compound & space group & system & method & remark & result & expt. \\
\hline
Mg3FeO4 & C2/m & - & r2SCAN+U+rVV10 & - & bulk modulus 158 GPa & Mg0.75Fe0.25O (alloy, Fm-3m): bulk modulus 160 GPa (300 K, spin-crossover EOS refit) \\
MgHgO2 & R-3m & - & a search for hops corrected in HSE06 (with a learned potential, which alone relaxed some or all structures) & - & HSE06-calculated migration energy Em of Cu_i along the easiest route 0.747 eV & - \\
In2TeSe2 & Cc & - & r2SCAN+rVV10 & - & magnetization M 0.00 Bohr magnetons per atom & - \\
Hf3Ge & P42/n & - & DFT-PBEsol & - & V/N 19.7 Å³/atom & - \\
ZnIn₂SnO₆ & Ibca & - & DFT-HSE06 & - & calculated electronic band gap 2.60 eV & - \\
TeSe₂ & C2 & - & r2SCAN+rVV10 & - & binding energy Eb between chains 154 meV/Å & - \\
Ba₂PtCu & R3m & - & rev-vdW-DF2 & - & interlayer sliding barrier 0.56 meV/Å²; interlayer sliding barrier (at the harder gap if there are two) 0.56 meV/Å² & - \\
Bi₃SbS₆ & P2₁/m & - & r2SCAN+rVV10 & - & magnetization M 0.00 Bohr magnetons per atom & - \\
CdAl₄P₄Se & Cm & - & the study of doping limits (r2SCAN+rVV10, against HSE06's band edges) & - & VBM-referenced Fermi energy at the hole-doping limit 0.62 eV; EC − EF at the n-type doping limit 0.305 eV & - \\
Ca2LaRuO6 & Pc & - & DFT-r2SCAN & - & largest atomic magnetic moment 1.60 Bohr magnetons; volume magnetization μ0M 0.00 T; energy of the lowest non-ferromagnetic order relative to the ferromagnetic state -15 meV per magnetic atom & - \\
MnTaO4 & P2/c & - & DFT-HSE06 & - & V/N 10.9 Å³/atom & - \\
Cs₂PdBi₂ (010) surface & Cmcm & - & band alignment in G0W0 (on r2SCAN's bands) & about 0.3 eV less on a face of like energy & G0W0 driving force for photocatalytic hydrogen evolution at pH 7 2.18 eV & - \\
Sc₂Al (10-12) surface & P6₃/mmc & - & r2SCAN+rVV10 & - & WF 3.73 eV & - \\
Ca₂AlF₇ & Pnma & - & r2SCAN+U ΔSCF, scaled to measurement & - & lowest Ce³⁺ 4f–5d absorption energy 4.44 eV; Ce³⁺ 5d–4f emission energy 4.28 eV & - \\
NaHgGe & P2₁/c & - & DFT-r2SCAN & - & density ρ 6.98 g/cm^3; ΔE vs. competing phases 63 meV/atom; atomisation energy per atom 1.95 eV atom⁻¹; N(EF) 0.13 per eV per atom & - \\
NdMn₄Si₂ & P4₂/mnm & - & DFT-r2SCAN & - & density ρ 5.94 g/cm^3; ΔE vs. competing phases -16 meV/atom; N(EF) 0.44 per eV per atom & - \\
WSi₃₁ & Cm & - & DFT-r2SCAN & - & V/N 20.3 Å³/atom & - \\
Y2Pt3In5 & Cmc21 & (100) surface & DFT-r2SCAN & - & WF 4.16 eV & - \\
TaNb₂O₇F & Cmmm & start: r²SCAN & G0W0@r2SCAN & - & minimum direct G0W0 band gap (r2SCAN starting point) 4.11 eV; smallest vertical gap minus band gap by single-shot GW on r2SCAN orbitals 0.73 eV & - \\
NaBa₄Al₂B₈O₁₈Cl₃ & P4₂nm & - & r2SCAN+U ΔSCF, scaled to measurement & - & estimated position of the lowest-energy 4f–5d absorption of trivalent cerium 3.99 eV & - \\
HfSe₁₅O₃₂ & Cm & - & HSE06+D3 & - & calculated energy gap including spin-orbit interaction 4.76 eV; density ρ 4.56 g/cm^3; ΔE vs. competing phases 52 meV/atom & - \\
KNd₂NbO₆ (110) surface & P2₁/c & - & DFT-r2SCAN & - & specific surface energy 0.90 J/m² & - \\
CaTiF5 & C2/c & - & DFT-r2SCAN & - & V/N 14.9 Å³/atom & volume 14.94 Å³/atom (293 K, diffraction) \\
InNbO3 & R-3 & - & DFT-HSE06 & - & calculated electronic band gap 2.24 eV & - \\